DFT results

Calculations on Cu3Au-type MnPt$_3$ (non-spin-polarized) with DFT-PBEsol yield a V/N of 14.0 Å3/atom. Measurements on MnPt3 (Pm-3m) find a volume of 14.83 Å³/atom (diffraction).

With DFT (LDA), we obtain for ordered Ge$_{0.125}$Si$_{0.875}$ in No. 160 (+2% biaxial (0001) strain at constant perpendicular cell length) a calculated E$_{gap}$ of 0.39 eV.